Task: estimate the MACE-MPA-0+D3(BJ) (machine-learned potential) result for PbSiCl6 (C2) (+2.4% uniaxial strain along [100]).
Answer: volume 29 Å³ per atom

Task: estimate the DFT (LDA) result for Pb₃S₂Te (I4/mmm) (-0.5% uniaxial strain along [001]).
Answer: volume 27 Å³ per atom

Q: What does DFT-PBE give for LaNi2Zn (P63/mmc) (-1.5% biaxial strain in the (10-10) plane)?
A: The volume is 16 Å³ per atom.

Q: What does PET-OMAD-S (machine-learned potential) give for HfNb2N3 (P-3m1) (at 5 GPa)?
A: The volume is 11 Å³ per atom.

Task: estimate the PBE+U result for HgFeBO₄ (Ccc2).
Answer: volume 15 Å³ per atom

In experiments on GeZrO4 (I41/a), the volume is 10.41 Å³/atom (diffraction).
Task: estimate the DFT-PBEsol result for GeZrO₄ (P4̄m2).
Answer: volume 11 Å³ per atom

Task: estimate the r2SCAN+D3(BJ) result for LiAsI₄ (C2/m).
Answer: volume 33 Å³ per atom

Q: What does rev-vdW-DF2 give for Ge₂Bi₂Te₅ (R3m) (-0.5% biaxial strain in the (0001) plane)?
A: The volume is 32 Å³ per atom.

Q: What does PBE+U give for SrNi₃Sn₄O₁₂ (Im3̄)?
A: The volume is 12 Å³ per atom.

When VFe (Pm-3m) is measured, the volume is 12.32 Å³/atom (diffraction).
Q: What does DFT-PBEsol give for VFe (Pm-3m)?
A: The volume is 11 Å³ per atom.

In the lab, unstrained Au3Cu (Pm-3m) shows a volume of 17.07 Å³/atom (diffraction).
Q: What does DFT-r2SCAN give for Au₃Cu (Pm3̄m) (+1% uniaxial strain along [001])?
A: The volume is 16 Å³ per atom.

Task: estimate the rVV10 result for Mn₂AsBr (P3m1) (at 3 GPa).
Answer: volume 21 Å³ per atom

As measured, CoMnP (Pnma) has a volume of 11.64 Å³/atom (diffraction).
Q: What does DFT-PBEsol give for CoMnP (P6̄2m)?
A: The volume is 11 Å³ per atom.

Q: What does vdW-DF-cx give for Ga₃AlB₂N₆ (Amm2) (at 1 GPa)?
A: The volume is 12 Å³ per atom.

Task: estimate the PBE+U result for CsPdCoF₅ (Imma).
Answer: volume 17 Å³ per atom

In the lab, SnI4 (Pa-3) shows a volume of 46.07 Å³/atom (diffraction).
Q: What does PBEsol+D3(BJ) give for SnI4 (P2/c)?
A: The volume is 36 Å³ per atom.

Experiment gives unstrained MoGe2 (Pnma) a volume of 15.65 Å³/atom (diffraction).
Q: What does DFT-r2SCAN give for orthorhombic molybdenum digermanide (+3% uniaxial strain along [001])?
A: The volume is 16 Å³ per atom.

Q: What does PBE+U give for Bi2CrFeO6 (R3)?
A: The volume is 13 Å³ per atom.

Experimentally, CeNiSn (Pnma) has a volume of 21.77 Å³/atom (diffraction).
Q: What does PET-OMat-S (machine-learned potential) give for CeNiSn (P6₃/mmc)?
A: The volume is 22 Å³ per atom.

Task: estimate the DFT-PBE result for Hf₃Ni₂₀B₆ (Fm3̄m).
Answer: volume 10 Å³ per atom

In experiments on unstrained Cu3Se2 (P-421m), the volume is 17.56 Å³/atom (diffraction).
Task: estimate the vdW-DF-C09 result for Cu₃Se₂ (Cmm2) (-1.2% biaxial strain in the (001) plane).
Answer: volume 17 Å³ per atom

Task: estimate the DFT-PBEsol result for Li₂PtH₄ (I4/mmm).
Answer: volume 9 Å³ per atom

Q: What does DFT-r2SCAN give for ordered Hf₀.₅Ti₀.₅Se₂ (Cmmm) (at 6 GPa)?
A: The volume is 23 Å³ per atom.

Q: What does DFT (LDA) give for Nb₂S₅ (Pmmn)?
A: The volume is 25 Å³ per atom.

Task: estimate the PET-OMAD-S (machine-learned potential) result for caesium selenide (P6₃/mmc) (at 0.5 GPa).
Answer: volume 38 Å³ per atom

When CdTe (F-43m) is measured, the volume is 34.01 Å³/atom (diffraction).
Task: estimate the DFT-PBE result for rock-salt CdTe (Fm-3m).
Answer: volume 29 Å³ per atom

Q: What does DFT-PBE give for CrCdTe2 (R3m)?
A: The volume is 33 Å³ per atom.

Task: estimate the PET-OMat-S+D3(BJ) (machine-learned potential) result for InGaAl₂P₄ (R3m).
Answer: volume 21 Å³ per atom

Q: What does DFT-PBEsol give for EuSrVO4 (I4mm) (+1% uniaxial strain along [100])?
A: The volume is 13 Å³ per atom.

Q: What does PBE+U give for CoB₂GeO₆ (R3̄)?
A: The volume is 9 Å³ per atom.

Task: estimate the DFT (LDA) result for ordered Cd₀.₇₅Hg₀.₂₅Te (P4̄3m).
Answer: volume 33 Å³ per atom

Q: What does GFN1-xTB (tight binding) give for ordered Ge₀.₅Si₂.₅C (Pmm2)?
A: The volume is 16 Å³ per atom.